DFT-PBEsol gives YPb2SbO6 (C2/m) (+3% shear deformation between [001] and [010]) (remark: without LO-TO splitting) an ω_max(Γ) of 721 cm^-1.
DFT-r2SCAN gives NbTi2C2N (P3m1) an average volume per atom of 10.3 Å3/atom.
DFT-PBEsol gives LaSc2In2N5 (C2/m) a θD from elastic constants of 479.3 K.
LAK gives AlB3N3P (R3m) an electronic density of states near the Fermi level (within about 0.2 eV) of 0.055 states/eV per atom.
PET-OMat-S (machine-learned potential) gives NaAlSiSe4 (I-4) a wavenumber of the lowest-lying optical phonon at the Brillouin zone centre (negative if imaginary) of 56.09 cm^-1.
When KTaO3 (Pm-3m) is measured, the volume is 12.69 Å³/atom (298 K, diffraction). rVV10 gives cubic perovskite KTaO3 an average volume per atom of 13.0 Å3/atom.
DFT-r2SCAN predicts that Li2ScTlS2Se2 (P1) has a formation energy from the elements of -1.25 eV atom⁻¹.
DFT-PBEsol gives Ba5Sb2OSe (P4/mmm) (remark: without LO-TO splitting) an ω_max(Γ) of 230 cm^-1.
SevenNet-l3i5 (machine-learned potential) gives orthorhombic PtSi (Pnma) (+1.5% equibiaxial strain in (100)) a strain-induced change in total energy of 4.103 meV/atom and a ⟨σ∥⟩ (tension positive) of 2.792 GPa.
MACE-MPA-0 (machine-learned potential) predicts that CsCl3 (R-3m) has an average volume per atom of 35.2 Å3/atom.
RS-DDH gives Ba2LuTaO6 (Fm-3m) a calculated minimum direct band gap of 5.676 eV.
DFT (LDA) predicts that Rh (Fm-3m) has an electronic density of states near the Fermi level (within about 0.2 eV) of 1.229 states/eV per atom and a mean Fermi speed of 6.384 10⁵ m/s.